{"compound": "LaAuGe", "space_group": "P63mc", "system": "+0.8% uniaxial strain along [0001]", "expt.": "unstrained LaAuGe (P63mc): volume 23.45 Å³/atom (diffraction)", "method": "r²SCAN", "average volume per atom [A^3/atom]": 24}
{"compound": "TaV", "space_group": "Pm-3m", "method": "GGA-PBEsol", "average volume per atom [A^3/atom]": 15}
{"compound": "TiTaW₂", "space_group": "P4/mmm, no. 123", "method": "PET-OMAD-S (machine-learned potential)", "average volume per atom [A^3/atom]": 16}
{"compound": "β-tin Si", "space_group": "I41/amd", "expt.": "Si (Fd-3m): volume 20.02 Å³/atom (298 K, diffraction)", "method": "MACE-MPA-0 (machine-learned potential)", "average volume per atom [A^3/atom]": 15}
{"compound": "GePbC₂", "space_group": "P4̄m2, no. 115", "method": "LDA", "average volume per atom [A^3/atom]": 14}
{"compound": "ordered ZnS₀.₅Se₀.₅", "space_group": "P4̄m2, no. 115", "method": "PET-OMat-S (machine-learned potential)", "average volume per atom [A^3/atom]": 22}
{"compound": "B2PSb", "space_group": "R3m", "system": "+2% biaxial strain in the (0001) plane", "method": "revPBE+D3(BJ)+SOC", "average volume per atom [A^3/atom]": 15}
{"compound": "A15 Nb₃Sn", "expt.": "volume 18.42 Å³/atom (diffraction)", "method": "GGA-PBEsol", "average volume per atom [A^3/atom]": 18}
{"compound": "α-Ti", "expt.": "volume 17.66 Å³/atom (diffraction)", "method": "EAM (force field)", "average volume per atom [A^3/atom]": 18}
{"compound": "cubic BAs", "space_group": "F-43m", "system": "at 10 GPa", "expt.": "BAs (F-43m) at ambient pressure: volume 13.63 Å³/atom (diffraction)", "method": "GFN1-xTB (tight binding)", "average volume per atom [A^3/atom]": 12}
{"compound": "ZnSe", "system": "under 2 GPa pressure", "expt.": "ZnSe (F-43m) at ambient pressure: volume 22.76 Å³/atom (diffraction)", "method": "PBEsol+SOC", "average volume per atom [A^3/atom]": 22}
{"compound": "L12 PdCu₃", "expt.": "volume 12.56 Å³/atom (diffraction)", "method": "r²SCAN", "average volume per atom [A^3/atom]": 12}
{"compound": "TiAl₂", "space_group": "P3̄m1, no. 164", "expt.": "TiAl2 (Cmmm): volume 16.09 Å³/atom (diffraction)", "method": "r²SCAN", "average volume per atom [A^3/atom]": 16}
{"compound": "anti-CdCl2-type Cs2O", "space_group": "R-3m", "expt.": "volume 33.10 Å³/atom (diffraction)", "method": "PET-OMAD-S (machine-learned potential)", "average volume per atom [A^3/atom]": 33}
{"compound": "ordered Sn₀.₂₅Si₀.₇₅", "space_group": "P3m1, no. 156", "system": "+2% biaxial strain parallel to (0001)", "method": "PET-MAD-S 1.6 (machine-learned potential)", "average volume per atom [A^3/atom]": 24}
{"compound": "half-Heusler LuNiBi", "space_group": "F-43m", "method": "PET-OMat-S (machine-learned potential)", "average volume per atom [A^3/atom]": 22}
{"compound": "CsCl-type RuAl", "system": "+2.4% biaxial strain parallel to (001)", "expt.": "unstrained RuAl (Pm-3m): volume 13.39 Å³/atom (diffraction)", "method": "SevenNet-0 (machine-learned potential)", "average volume per atom [A^3/atom]": 14}
{"compound": "AlB2-type ScB₂", "space_group": "P6/mmm, no. 191", "expt.": "volume 10.08 Å³/atom (diffraction)", "method": "LDA", "average volume per atom [A^3/atom]": 10}
{"compound": "TaRuRhAl", "space_group": "P4mm, no. 99", "method": "GGA-PBEsol", "average volume per atom [A^3/atom]": 14}
{"compound": "NaTaAs₂", "space_group": "R3̄m, no. 166", "method": "r²SCAN", "average volume per atom [A^3/atom]": 21}
{"compound": "Ti₂InB", "space_group": "P6₃/mmc, no. 194", "method": "r²SCAN", "average volume per atom [A^3/atom]": 16}
{"compound": "Mg₃TiB₈", "space_group": "P6/mmm, no. 191", "method": "PET-OMAD-S (machine-learned potential)", "average volume per atom [A^3/atom]": 9}
{"compound": "4H-Ag", "space_group": "P6₃/mmc, no. 194", "system": "under 2.5 GPa pressure", "expt.": "Ag (P63/mmc) at ambient pressure: volume 18.04 Å³/atom (diffraction)", "method": "SCC-DFTB (tight binding)", "average volume per atom [A^3/atom]": 19}
{"compound": "HfZr₂NbN₄", "space_group": "I4̄m2, no. 119", "method": "GGA-PBE", "average volume per atom [A^3/atom]": 12}
{"compound": "CaC₂", "space_group": "I4/mmm, no. 139", "system": "+0.8% biaxial strain parallel to (100)", "expt.": "unstrained CaC2 (P-1): volume 16.32 Å³/atom (diffraction)", "method": "GGA-PBEsol", "average volume per atom [A^3/atom]": 16}
{"compound": "hcp Y", "system": "+1.5% biaxial strain parallel to (0001)", "expt.": "unstrained Y (P63/mmc): volume 33.18 Å³/atom (diffraction)", "method": "r²SCAN", "average volume per atom [A^3/atom]": 34}
{"compound": "zinc-blende BP", "space_group": "F-43m", "system": "at 12 GPa", "expt.": "BP (F-43m) at ambient pressure: volume 11.68 Å³/atom (diffraction)", "method": "GGA-PBEsol", "average volume per atom [A^3/atom]": 11}
{"compound": "antifluorite Be₂C", "expt.": "volume 6.77 Å³/atom (diffraction)", "method": "r²SCAN", "average volume per atom [A^3/atom]": 7}
{"compound": "purple plague (AuAl2)", "space_group": "Fm-3m", "expt.": "volume 18.00 Å³/atom (diffraction)", "method": "r²SCAN", "average volume per atom [A^3/atom]": 18}
{"compound": "L10 TiGa", "space_group": "P4/mmm, no. 123", "method": "r²SCAN", "average volume per atom [A^3/atom]": 15}
{"compound": "AlB2-type TiB₂", "expt.": "volume 8.55 Å³/atom (diffraction)", "method": "GGA-PBEsol", "average volume per atom [A^3/atom]": 8}
{"compound": "BPSe4", "space_group": "I-4", "method": "r²SCAN", "average volume per atom [A^3/atom]": 23}